| formula | symmetry | method | remark | energy of formation [eV/atom] | experiment |
|---|---|---|---|---|---|
| tetragonal HfCaN2 | P4/nmm, No. 129 | LDA | doubtful: it includes the strain energy of another functional's geometry | -1.7 | - |
| hexagonal Pt6WTa | P-6m2, No. 187 | SCAN | - | -0.6 | - |
| orthorhombic CuAu3 | Pmm2, No. 25 | r²SCAN | - | 0.0 | CuAu3 (phase not stated): formation enthalpy = -16.1 kJ/mol (298 K) |
| orthorhombic Cd3MgBa2Sb4 | C222, No. 21 | LDA | doubtful: it includes the strain energy of another functional's geometry | -0.6 | - |
| WCu5 | R32 | PBEsol | - | 0.3 | - |
| monoclinic MoWGeSi3 | Cm, No. 8 | SOGGA11 | - | -0.2 | - |
| orthorhombic BiAl2SbO8 | Immm, No. 71 | RPA@r²SCAN | - | -2.1 | - |
| cubic AlIrFeHf | F-43m, No. 216 | PBEsol | - | -0.7 | - |
| hexagonal HfSiO4 (hafnium(IV) silicate) | P63mc, No. 186 | r²SCAN | - | -3.2 | HfSiO4 (I41/amd): formation enthalpy = -2050 kJ/mol (powder, 298 K, drop solution calorimetry) |
| BaF2 | P-62m | BLYP | - | -4.0 | BaF2 (Fm-3m): formation enthalpy = -1207.1 kJ/mol (298 K) |
| orthorhombic HfSiC2 | Pmc21, No. 26 | PBEsol | - | -0.2 | - |
| cubic AuCrZr2 | Fm-3m, No. 225 | r²SCAN | doubtful: a missing or small moment may come from starting with too little spin, or none | 0.0 | - |
| rhombohedral Ag3Pt5 | R-3m, No. 166 | LDA | doubtful: it includes the strain energy of another functional's geometry | 0.0 | - |
| rhombohedral SnIn2BaO6 | R3, No. 146 | r²SCAN | - | -2.0 | - |
| rhombohedral InLuTe2 | R3m, No. 160 | PBEsol | - | -0.9 | - |
| trigonal Ga2Zn2TbSr | P-3m1, No. 164 | PBEsol | - | -0.5 | - |
| monoclinic NiPdSi2 | Cm, No. 8 | MACE-MPA-0 (machine-learned potential) | - | -0.4 | - |
| Ba2Ca2ZnCdS6 | Amm2 | mBEEF | - | -1.8 | - |
| orthorhombic LaSi3Ge2 | Imm2, No. 44 | r²SCAN | - | -0.2 | - |
| tetragonal PdZr | P4/nmm, No. 129 | PBEsol | - | -0.6 | PdZr (Cm): formation enthalpy = -122.6 kJ/mol (high-temperature mixing calorimetry at 1400 K) |
| orthorhombic In2Cd3Zn2S8 | F222, No. 22 | PET-OMAD-S (machine-learned potential) | - | -0.6 | - |
| orthorhombic SnAgCuBaGe | Imm2, No. 44 | HSE06 | - | -0.3 | - |
| AgBTe2 | I-42d | PBEsol | - | 0.2 | - |
| orthorhombic In4P3Sb | Amm2, No. 38 | PET-MAD-S 1.6 (machine-learned potential) | - | -0.3 | - |